Computed values

Compound & Symmetry & Theory & Remark & Result & measured \\
\hline
Ba2SmInSe5 (barium samarium indium selenide) & Cmc2_1, orthorhombic & r²SCAN+rVV10 & - & lattice contribution to the thermal conductivity along a at 300 K (Boltzmann transport, r2SCAN functional) 2.97 W m⁻¹ K⁻¹; lattice thermal conductivity along the b axis at 300 K (BTE, r2SCAN) 0.89 W m⁻¹ K⁻¹; κL along c at 300 K (r2SCAN-BTE) 1.21 W m⁻¹ K⁻¹; mean free path above which phonons carry half of the heat at 300 K (Boltzmann transport, r²SCAN) 22.3 nm; isotopically pure average lattice thermal conductivity at 300 K (r2SCAN, BTE) 1.71 W m⁻¹ K⁻¹; Γ_4ph/Γ_total of heat-carrying phonons at 300 K (r2SCAN, BTE) 6.8 % & - \\
hexagonal YGaO3 & P6_3cm, hexagonal & DFT-r2SCAN & - & lattice contribution to the thermal conductivity along a at 300 K (Boltzmann transport, r2SCAN functional) 9.53 W m⁻¹ K⁻¹; lattice thermal conductivity along the b axis at 300 K (BTE, r2SCAN) 9.53 W m⁻¹ K⁻¹; κL along c at 300 K (r2SCAN-BTE) 14.66 W m⁻¹ K⁻¹; mean free path above which phonons carry half of the heat at 300 K (Boltzmann transport, r²SCAN) 101.9 nm; isotopically pure average lattice thermal conductivity at 300 K (r2SCAN, BTE) 11.35 W m⁻¹ K⁻¹; Γ_4ph/Γ_total of heat-carrying phonons at 300 K (r2SCAN, BTE) 4.0 % & - \\
Sr3Al2N4 (strontium aluminum nitride) & Pnna, orthorhombic & DFT-r2SCAN & - & lattice contribution to the thermal conductivity along a at 300 K (Boltzmann transport, r2SCAN functional) 2.74 W m⁻¹ K⁻¹; lattice thermal conductivity along the b axis at 300 K (BTE, r2SCAN) 5.84 W m⁻¹ K⁻¹; κL along c at 300 K (r2SCAN-BTE) 2.63 W m⁻¹ K⁻¹; mean free path above which phonons carry half of the heat at 300 K (Boltzmann transport, r²SCAN) 10.0 nm; isotopically pure average lattice thermal conductivity at 300 K (r2SCAN, BTE) 3.78 W m⁻¹ K⁻¹; Γ_4ph/Γ_total of heat-carrying phonons at 300 K (r2SCAN, BTE) 5.8 % & - \\
cobalt(II) aluminate & Fd-3m, cubic & DFT-r2SCAN & without scattering by spins & lattice contribution to the thermal conductivity along a at 300 K (Boltzmann transport, r2SCAN functional) 29.04 W m⁻¹ K⁻¹; lattice thermal conductivity along the b axis at 300 K (BTE, r2SCAN) 29.04 W m⁻¹ K⁻¹; κL along c at 300 K (r2SCAN-BTE) 29.04 W m⁻¹ K⁻¹; isotopically pure average lattice thermal conductivity at 300 K (r2SCAN, BTE) 29.06 W m⁻¹ K⁻¹; lattice thermal conductivity along the most conductive direction at 300 K (r2SCAN) 29.04 W m⁻¹ K⁻¹ & - \\
YGa3N4 & Cm & DFT-r2SCAN & - & lattice contribution to the thermal conductivity along a at 300 K (Boltzmann transport, r2SCAN functional) 20.71 W m⁻¹ K⁻¹; lattice thermal conductivity along the b axis at 300 K (BTE, r2SCAN) 35.34 W m⁻¹ K⁻¹; κL along c at 300 K (r2SCAN-BTE) 17.79 W m⁻¹ K⁻¹; mean free path above which phonons carry half of the heat at 300 K (Boltzmann transport, r²SCAN) 55.0 nm; isotopically pure average lattice thermal conductivity at 300 K (r2SCAN, BTE) 24.72 W m⁻¹ K⁻¹; Γ_4ph/Γ_total of heat-carrying phonons at 300 K (r2SCAN, BTE) 3.0 % & - \\
matlockite-type bismuthyl chloride & - & r²SCAN+rVV10 & - & lattice contribution to the thermal conductivity along a at 300 K (Boltzmann transport, r2SCAN functional) 5.30 W m⁻¹ K⁻¹; lattice thermal conductivity along the b axis at 300 K (BTE, r2SCAN) 5.30 W m⁻¹ K⁻¹; κL along c at 300 K (r2SCAN-BTE) 1.41 W m⁻¹ K⁻¹; mean free path above which phonons carry half of the heat at 300 K (Boltzmann transport, r²SCAN) 13.1 nm; isotopically pure average lattice thermal conductivity at 300 K (r2SCAN, BTE) 4.04 W m⁻¹ K⁻¹; Γ_4ph/Γ_total of heat-carrying phonons at 300 K (r2SCAN, BTE) 9.2 % & thermal conductivity 1.2 W/(m K) (polycrystal, in the basal plane, 295 K) \\
CrGeS3 & R-3, rhombohedral & r²SCAN+rVV10 & without scattering by spins & lattice contribution to the thermal conductivity along a at 300 K (Boltzmann transport, r2SCAN functional) 28.38 W m⁻¹ K⁻¹; lattice thermal conductivity along the b axis at 300 K (BTE, r2SCAN) 28.38 W m⁻¹ K⁻¹; κL along c at 300 K (r2SCAN-BTE) 3.11 W m⁻¹ K⁻¹; isotopically pure average lattice thermal conductivity at 300 K (r2SCAN, BTE) 20.73 W m⁻¹ K⁻¹; vdW-corrected r2SCAN phonon thermal conductivity κph in the direction of best heat conduction at 300 K 28.4 W m⁻¹ K⁻¹ & - \\
CrAsSe3 & C2/m, monoclinic & r²SCAN+rVV10 & without scattering by spins & lattice contribution to the thermal conductivity along a at 300 K (Boltzmann transport, r2SCAN functional) 1.65 W m⁻¹ K⁻¹; lattice thermal conductivity along the b axis at 300 K (BTE, r2SCAN) 5.61 W m⁻¹ K⁻¹; κL along c at 300 K (r2SCAN-BTE) 5.44 W m⁻¹ K⁻¹; isotopically pure average lattice thermal conductivity at 300 K (r2SCAN, BTE) 4.02 W m⁻¹ K⁻¹; highest principal lattice thermal conductivity (LTC) at 300 K from an r2SCAN phonon BTE calculation 5.61 W m⁻¹ K⁻¹ & - \\
SrPb2O3 (strontium lead oxide) & Pnma, orthorhombic & r²SCAN+rVV10 & - & lattice contribution to the thermal conductivity along a at 300 K (Boltzmann transport, r2SCAN functional) 6.28 W m⁻¹ K⁻¹; lattice thermal conductivity along the b axis at 300 K (BTE, r2SCAN) 1.09 W m⁻¹ K⁻¹; κL along c at 300 K (r2SCAN-BTE) 3.07 W m⁻¹ K⁻¹; mean free path above which phonons carry half of the heat at 300 K (Boltzmann transport, r²SCAN) 44.4 nm; isotopically pure average lattice thermal conductivity at 300 K (r2SCAN, BTE) 3.50 W m⁻¹ K⁻¹; Γ_4ph/Γ_total of heat-carrying phonons at 300 K (r2SCAN, BTE) 8.2 % & - \\
Mg3NiO4 (magnesium nickel oxide) & Pm-3m, cubic & DFT-r2SCAN & without scattering by spins & lattice contribution to the thermal conductivity along a at 300 K (Boltzmann transport, r2SCAN functional) 39.25 W m⁻¹ K⁻¹; lattice thermal conductivity along the b axis at 300 K (BTE, r2SCAN) 39.25 W m⁻¹ K⁻¹; κL along c at 300 K (r2SCAN-BTE) 39.25 W m⁻¹ K⁻¹; isotopically pure average lattice thermal conductivity at 300 K (r2SCAN, BTE) 41.55 W m⁻¹ K⁻¹; highest principal lattice thermal conductivity (LTC) at 300 K from an r2SCAN phonon BTE calculation 39.25 W m⁻¹ K⁻¹ & - \\
CuAlTeSe & Cc, monoclinic & DFT-r2SCAN & - & lattice contribution to the thermal conductivity along a at 300 K (Boltzmann transport, r2SCAN functional) 6.57 W m⁻¹ K⁻¹; lattice thermal conductivity along the b axis at 300 K (BTE, r2SCAN) 6.19 W m⁻¹ K⁻¹; κL along c at 300 K (r2SCAN-BTE) 7.10 W m⁻¹ K⁻¹; mean free path above which phonons carry half of the heat at 300 K (Boltzmann transport, r²SCAN) 157.7 nm; isotopically pure average lattice thermal conductivity at 300 K (r2SCAN, BTE) 6.74 W m⁻¹ K⁻¹; Γ_4ph/Γ_total of heat-carrying phonons at 300 K (r2SCAN, BTE) 12.4 % & - \\
rock-salt SrTe & Fm-3m & DFT-r2SCAN & - & lattice contribution to the thermal conductivity along a at 300 K (Boltzmann transport, r2SCAN functional) 9.94 W m⁻¹ K⁻¹; lattice thermal conductivity along the b axis at 300 K (BTE, r2SCAN) 9.94 W m⁻¹ K⁻¹; κL along c at 300 K (r2SCAN-BTE) 9.94 W m⁻¹ K⁻¹; mean free path above which phonons carry half of the heat at 300 K (Boltzmann transport, r²SCAN) 33.2 nm; isotopically pure average lattice thermal conductivity at 300 K (r2SCAN, BTE) 10.31 W m⁻¹ K⁻¹; Γ_4ph/Γ_total of heat-carrying phonons at 300 K (r2SCAN, BTE) 17.4 % & - \\
Cu2CdGeTe3Se & Cm, monoclinic & DFT-r2SCAN & - & lattice contribution to the thermal conductivity along a at 300 K (Boltzmann transport, r2SCAN functional) 4.41 W m⁻¹ K⁻¹; lattice thermal conductivity along the b axis at 300 K (BTE, r2SCAN) 4.23 W m⁻¹ K⁻¹; κL along c at 300 K (r2SCAN-BTE) 3.93 W m⁻¹ K⁻¹; mean free path above which phonons carry half of the heat at 300 K (Boltzmann transport, r²SCAN) 106.7 nm; isotopically pure average lattice thermal conductivity at 300 K (r2SCAN, BTE) 4.17 W m⁻¹ K⁻¹; Γ_4ph/Γ_total of heat-carrying phonons at 300 K (r2SCAN, BTE) 14.5 % & - \\
BeZnSi2As4 & I-4 & DFT-r2SCAN & - & lattice contribution to the thermal conductivity along a at 300 K (Boltzmann transport, r2SCAN functional) 40.39 W m⁻¹ K⁻¹; lattice thermal conductivity along the b axis at 300 K (BTE, r2SCAN) 40.39 W m⁻¹ K⁻¹; κL along c at 300 K (r2SCAN-BTE) 36.21 W m⁻¹ K⁻¹; mean free path above which phonons carry half of the heat at 300 K (Boltzmann transport, r²SCAN) 418.8 nm; isotopically pure average lattice thermal conductivity at 300 K (r2SCAN, BTE) 40.81 W m⁻¹ K⁻¹; Γ_4ph/Γ_total of heat-carrying phonons at 300 K (r2SCAN, BTE) 8.0 % & - \\
In3GaN4 & Cm & DFT-r2SCAN & - & lattice contribution to the thermal conductivity along a at 300 K (Boltzmann transport, r2SCAN functional) 53.96 W m⁻¹ K⁻¹; lattice thermal conductivity along the b axis at 300 K (BTE, r2SCAN) 63.10 W m⁻¹ K⁻¹; κL along c at 300 K (r2SCAN-BTE) 56.22 W m⁻¹ K⁻¹; mean free path above which phonons carry half of the heat at 300 K (Boltzmann transport, r²SCAN) 239.1 nm; isotopically pure average lattice thermal conductivity at 300 K (r2SCAN, BTE) 58.29 W m⁻¹ K⁻¹; Γ_4ph/Γ_total of heat-carrying phonons at 300 K (r2SCAN, BTE) 6.1 % & - \\
scheelite-type strontium tungsten oxide & - & DFT-r2SCAN & - & lattice contribution to the thermal conductivity along a at 300 K (Boltzmann transport, r2SCAN functional) 3.17 W m⁻¹ K⁻¹; lattice thermal conductivity along the b axis at 300 K (BTE, r2SCAN) 3.17 W m⁻¹ K⁻¹; κL along c at 300 K (r2SCAN-BTE) 3.02 W m⁻¹ K⁻¹; mean free path above which phonons carry half of the heat at 300 K (Boltzmann transport, r²SCAN) 19.4 nm; isotopically pure average lattice thermal conductivity at 300 K (r2SCAN, BTE) 3.13 W m⁻¹ K⁻¹; Γ_4ph/Γ_total of heat-carrying phonons at 300 K (r2SCAN, BTE) 6.1 % & thermal conductivity 3.133 W/(m K) (in the basal plane, 303.15 K, laser flash diffusivity with DSC specific heat), thermal conductivity 2.948 W/(m K) (along c, 303.15 K, laser flash diffusivity with DSC specific heat) \\
chalcopyrite magnesium silicon diphosphide & - & DFT-r2SCAN & - & lattice contribution to the thermal conductivity along a at 300 K (Boltzmann transport, r2SCAN functional) 26.63 W m⁻¹ K⁻¹; lattice thermal conductivity along the b axis at 300 K (BTE, r2SCAN) 26.63 W m⁻¹ K⁻¹; κL along c at 300 K (r2SCAN-BTE) 26.11 W m⁻¹ K⁻¹; mean free path above which phonons carry half of the heat at 300 K (Boltzmann transport, r²SCAN) 200.4 nm; isotopically pure average lattice thermal conductivity at 300 K (r2SCAN, BTE) 27.07 W m⁻¹ K⁻¹; Γ_4ph/Γ_total of heat-carrying phonons at 300 K (r2SCAN, BTE) 6.4 % & - \\
defect chalcopyrite zinc indium telluride & - & r²SCAN+rVV10 & - & lattice contribution to the thermal conductivity along a at 300 K (Boltzmann transport, r2SCAN functional) 3.60 W m⁻¹ K⁻¹; lattice thermal conductivity along the b axis at 300 K (BTE, r2SCAN) 3.60 W m⁻¹ K⁻¹; κL along c at 300 K (r2SCAN-BTE) 3.37 W m⁻¹ K⁻¹; mean free path above which phonons carry half of the heat at 300 K (Boltzmann transport, r²SCAN) 67.5 nm; isotopically pure average lattice thermal conductivity at 300 K (r2SCAN, BTE) 3.58 W m⁻¹ K⁻¹; Γ_4ph/Γ_total of heat-carrying phonons at 300 K (r2SCAN, BTE) 9.9 % & thermal conductivity 2.1 W/(m K) (300 K) \\
Zn4Te3Se & R3m, rhombohedral & DFT-r2SCAN & - & lattice contribution to the thermal conductivity along a at 300 K (Boltzmann transport, r2SCAN functional) 10.22 W m⁻¹ K⁻¹; lattice thermal conductivity along the b axis at 300 K (BTE, r2SCAN) 10.22 W m⁻¹ K⁻¹; κL along c at 300 K (r2SCAN-BTE) 9.28 W m⁻¹ K⁻¹; mean free path above which phonons carry half of the heat at 300 K (Boltzmann transport, r²SCAN) 127.6 nm; isotopically pure average lattice thermal conductivity at 300 K (r2SCAN, BTE) 10.25 W m⁻¹ K⁻¹; Γ_4ph/Γ_total of heat-carrying phonons at 300 K (r2SCAN, BTE) 16.0 % & - \\
Ga7AlAs8 (gallium aluminum arsenide) & F-43m, cubic & DFT-r2SCAN & - & lattice contribution to the thermal conductivity along a at 300 K (Boltzmann transport, r2SCAN functional) 33.20 W m⁻¹ K⁻¹; lattice thermal conductivity along the b axis at 300 K (BTE, r2SCAN) 33.20 W m⁻¹ K⁻¹; κL along c at 300 K (r2SCAN-BTE) 33.20 W m⁻¹ K⁻¹; mean free path above which phonons carry half of the heat at 300 K (Boltzmann transport, r²SCAN) 327.1 nm; isotopically pure average lattice thermal conductivity at 300 K (r2SCAN, BTE) 34.06 W m⁻¹ K⁻¹; Γ_4ph/Γ_total of heat-carrying phonons at 300 K (r2SCAN, BTE) 9.0 % & - \\
wolframite-type ScTaO4 & P2/c & DFT-r2SCAN & - & lattice contribution to the thermal conductivity along a at 300 K (Boltzmann transport, r2SCAN functional) 9.72 W m⁻¹ K⁻¹; lattice thermal conductivity along the b axis at 300 K (BTE, r2SCAN) 6.75 W m⁻¹ K⁻¹; κL along c at 300 K (r2SCAN-BTE) 11.87 W m⁻¹ K⁻¹; mean free path above which phonons carry half of the heat at 300 K (Boltzmann transport, r²SCAN) 42.0 nm; isotopically pure average lattice thermal conductivity at 300 K (r2SCAN, BTE) 9.45 W m⁻¹ K⁻¹; Γ_4ph/Γ_total of heat-carrying phonons at 300 K (r2SCAN, BTE) 3.3 % & - \\
Zr9Mo4O3 (zirconium molybdenum oxide) & P6_3/mmc, hexagonal & DFT-r2SCAN & without scattering by electrons; metallic, and in good metals electrons carry most of the heat; the lattice part leaves out scattering by electrons, so may be too high & lattice contribution to the thermal conductivity along a at 300 K (Boltzmann transport, r2SCAN functional) 8.84 W m⁻¹ K⁻¹; lattice thermal conductivity along the b axis at 300 K (BTE, r2SCAN) 8.84 W m⁻¹ K⁻¹; κL along c at 300 K (r2SCAN-BTE) 12.01 W m⁻¹ K⁻¹; isotopically pure average lattice thermal conductivity at 300 K (r2SCAN, BTE) 10.46 W m⁻¹ K⁻¹; highest principal lattice thermal conductivity (LTC) at 300 K from an r2SCAN phonon BTE calculation 12.01 W m⁻¹ K⁻¹ & - \\
chalcopyrite zinc silicon diphosphide & - & r²SCAN+rVV10 & - & lattice contribution to the thermal conductivity along a at 300 K (Boltzmann transport, r2SCAN functional) 28.81 W m⁻¹ K⁻¹; lattice thermal conductivity along the b axis at 300 K (BTE, r2SCAN) 28.81 W m⁻¹ K⁻¹; κL along c at 300 K (r2SCAN-BTE) 28.69 W m⁻¹ K⁻¹; mean free path above which phonons carry half of the heat at 300 K (Boltzmann transport, r²SCAN) 526.7 nm; isotopically pure average lattice thermal conductivity at 300 K (r2SCAN, BTE) 29.82 W m⁻¹ K⁻¹; Γ_4ph/Γ_total of heat-carrying phonons at 300 K (r2SCAN, BTE) 5.9 % & - \\
wurtzite-stannite Cu2HgSiSe4 & - & DFT-r2SCAN & - & lattice contribution to the thermal conductivity along a at 300 K (Boltzmann transport, r2SCAN functional) 1.43 W m⁻¹ K⁻¹; lattice thermal conductivity along the b axis at 300 K (BTE, r2SCAN) 1.04 W m⁻¹ K⁻¹; κL along c at 300 K (r2SCAN-BTE) 1.18 W m⁻¹ K⁻¹; mean free path above which phonons carry half of the heat at 300 K (Boltzmann transport, r²SCAN) 88.7 nm; isotopically pure average lattice thermal conductivity at 300 K (r2SCAN, BTE) 1.23 W m⁻¹ K⁻¹; Γ_4ph/Γ_total of heat-carrying phonons at 300 K (r2SCAN, BTE) 24.7 % & - \\
InGaAsP & R3m & DFT-r2SCAN & - & lattice contribution to the thermal conductivity along a at 300 K (Boltzmann transport, r2SCAN functional) 21.77 W m⁻¹ K⁻¹; lattice thermal conductivity along the b axis at 300 K (BTE, r2SCAN) 21.77 W m⁻¹ K⁻¹; κL along c at 300 K (r2SCAN-BTE) 21.10 W m⁻¹ K⁻¹; mean free path above which phonons carry half of the heat at 300 K (Boltzmann transport, r²SCAN) 283.4 nm; isotopically pure average lattice thermal conductivity at 300 K (r2SCAN, BTE) 21.73 W m⁻¹ K⁻¹; Γ_4ph/Γ_total of heat-carrying phonons at 300 K (r2SCAN, BTE) 13.0 % & - \\
laihunite (Fe3Si2O8) & - & DFT-r2SCAN & without scattering by spins & lattice contribution to the thermal conductivity along a at 300 K (Boltzmann transport, r2SCAN functional) 5.13 W m⁻¹ K⁻¹; lattice thermal conductivity along the b axis at 300 K (BTE, r2SCAN) 6.60 W m⁻¹ K⁻¹; κL along c at 300 K (r2SCAN-BTE) 5.25 W m⁻¹ K⁻¹; isotopically pure average lattice thermal conductivity at 300 K (r2SCAN, BTE) 5.65 W m⁻¹ K⁻¹; highest principal lattice thermal conductivity (LTC) at 300 K from an r2SCAN phonon BTE calculation 6.60 W m⁻¹ K⁻¹ & - \\
Ga4Sb3P & P-43m, cubic & r²SCAN+rVV10 & - & lattice contribution to the thermal conductivity along a at 300 K (Boltzmann transport, r2SCAN functional) 22.63 W m⁻¹ K⁻¹; lattice thermal conductivity along the b axis at 300 K (BTE, r2SCAN) 22.63 W m⁻¹ K⁻¹; κL along c at 300 K (r2SCAN-BTE) 22.63 W m⁻¹ K⁻¹; mean free path above which phonons carry half of the heat at 300 K (Boltzmann transport, r²SCAN) 322.1 nm; isotopically pure average lattice thermal conductivity at 300 K (r2SCAN, BTE) 23.08 W m⁻¹ K⁻¹; Γ_4ph/Γ_total of heat-carrying phonons at 300 K (r2SCAN, BTE) 12.3 % & - \\
Sr2Hf7O16 & R-3 & DFT-r2SCAN & - & lattice contribution to the thermal conductivity along a at 300 K (Boltzmann transport, r2SCAN functional) 5.45 W m⁻¹ K⁻¹; lattice thermal conductivity along the b axis at 300 K (BTE, r2SCAN) 5.45 W m⁻¹ K⁻¹; κL along c at 300 K (r2SCAN-BTE) 6.63 W m⁻¹ K⁻¹; mean free path above which phonons carry half of the heat at 300 K (Boltzmann transport, r²SCAN) 43.0 nm; isotopically pure average lattice thermal conductivity at 300 K (r2SCAN, BTE) 5.85 W m⁻¹ K⁻¹; Γ_4ph/Γ_total of heat-carrying phonons at 300 K (r2SCAN, BTE) 4.5 % & - \\
scheelite-type strontium molybdate(VI) & I4_1/a, tetragonal & DFT-r2SCAN & - & lattice contribution to the thermal conductivity along a at 300 K (Boltzmann transport, r2SCAN functional) 3.89 W m⁻¹ K⁻¹; lattice thermal conductivity along the b axis at 300 K (BTE, r2SCAN) 3.89 W m⁻¹ K⁻¹; κL along c at 300 K (r2SCAN-BTE) 3.32 W m⁻¹ K⁻¹; mean free path above which phonons carry half of the heat at 300 K (Boltzmann transport, r²SCAN) 16.6 nm; isotopically pure average lattice thermal conductivity at 300 K (r2SCAN, BTE) 3.75 W m⁻¹ K⁻¹; Γ_4ph/Γ_total of heat-carrying phonons at 300 K (r2SCAN, BTE) 7.7 % & thermal conductivity 4.04 W/(m K) (in the basal plane, 295 K, quoted from Flournoy and Brixner 1965), thermal conductivity 0.041 W/(cm K), or 4.1 W/(m K) (scheelite, single crystal, along c) \\
SnP2Se3S3 & R3 & r²SCAN+rVV10 & - & lattice contribution to the thermal conductivity along a at 300 K (Boltzmann transport, r2SCAN functional) 4.37 W m⁻¹ K⁻¹; lattice thermal conductivity along the b axis at 300 K (BTE, r2SCAN) 4.37 W m⁻¹ K⁻¹; κL along c at 300 K (r2SCAN-BTE) 1.21 W m⁻¹ K⁻¹; mean free path above which phonons carry half of the heat at 300 K (Boltzmann transport, r²SCAN) 71.0 nm; isotopically pure average lattice thermal conductivity at 300 K (r2SCAN, BTE) 3.37 W m⁻¹ K⁻¹; Γ_4ph/Γ_total of heat-carrying phonons at 300 K (r2SCAN, BTE) 8.4 % & - \\
double perovskite Sr2LuRuO6 & - & DFT-r2SCAN & without scattering by spins & lattice contribution to the thermal conductivity along a at 300 K (Boltzmann transport, r2SCAN functional) 3.32 W m⁻¹ K⁻¹; lattice thermal conductivity along the b axis at 300 K (BTE, r2SCAN) 3.24 W m⁻¹ K⁻¹; κL along c at 300 K (r2SCAN-BTE) 3.43 W m⁻¹ K⁻¹; isotopically pure average lattice thermal conductivity at 300 K (r2SCAN, BTE) 3.38 W m⁻¹ K⁻¹; highest principal lattice thermal conductivity (LTC) at 300 K from an r2SCAN phonon BTE calculation 3.57 W m⁻¹ K⁻¹ & - \\
ZnGa2S4 & P-42m & DFT-r2SCAN & - & lattice contribution to the thermal conductivity along a at 300 K (Boltzmann transport, r2SCAN functional) 16.68 W m⁻¹ K⁻¹; lattice thermal conductivity along the b axis at 300 K (BTE, r2SCAN) 16.68 W m⁻¹ K⁻¹; κL along c at 300 K (r2SCAN-BTE) 14.13 W m⁻¹ K⁻¹; mean free path above which phonons carry half of the heat at 300 K (Boltzmann transport, r²SCAN) 130.5 nm; isotopically pure average lattice thermal conductivity at 300 K (r2SCAN, BTE) 16.52 W m⁻¹ K⁻¹; Γ_4ph/Γ_total of heat-carrying phonons at 300 K (r2SCAN, BTE) 7.5 % & - \\